Within HSE06, Gd2O2Te (I4/mmm) is found to have a calculated electronic band gap of 2.0 eV.
Within HSE06, ZnMgRb2Br6 (P4/m) is found to have a calculated electronic band gap of 2.9 eV.
Within an optimally tuned hybrid with spin-orbit coupling, ZnK2O2 (Ibam) is found to have a calculated electronic band gap of 4.8 eV.
Ta3Sc4N5 (P-3m1) was studied in PBEsol, where its calculated electronic band gap equals 0.0 eV.
Within r²SCAN, Tl3ScLu2 (Cmmm) is found to have a calculated electronic band gap of 0.0 eV.
Within HSE06, Cu2YKP2 (P6_3/mmc) is found to have a calculated electronic band gap of 0.0 eV.
Experiment gives NaSnP (P63mc) an optical gap of 0.95 eV (from a Tauc plot for an indirect gap, at an unstated temperature, by diffuse reflectance). Within PBE, NaSnP (P63mc) is found to have a calculated electronic band gap of 0.5 eV.
Within DD-r2SCANH, Si2O3(OH)2·2H2O (Cc) is found to have a calculated electronic band gap of 11.0 eV.
Within HSE06, CsHg4P3 (P4/mmm) is found to have a calculated electronic band gap of 0.0 eV.
Within r2SCAN+U, V4O5F (C2) is found to have a calculated electronic band gap of 0.7 eV.
HfBaS3 (P6_3/mmc) was studied in HSE06, where its calculated electronic band gap equals 0.8 eV.
BaSeO3 (P2_1/m) was studied in HSE06, where its calculated electronic band gap equals 5.4 eV.
NaF2 (I4/mmm) was studied in r2SCAN+rVV10, where its calculated electronic band gap equals 2.4 eV.
PaO2I (P-3m1) was studied in r2SCAN+rVV10, where its calculated electronic band gap equals 0.5 eV.
V2BaOF6 (Cc) was studied in r²SCAN, where its calculated electronic band gap equals 0.7 eV.
PdGd2O4 (I4/mmm) was studied in r2SCAN+rVV10, where its calculated electronic band gap equals 0.0 eV.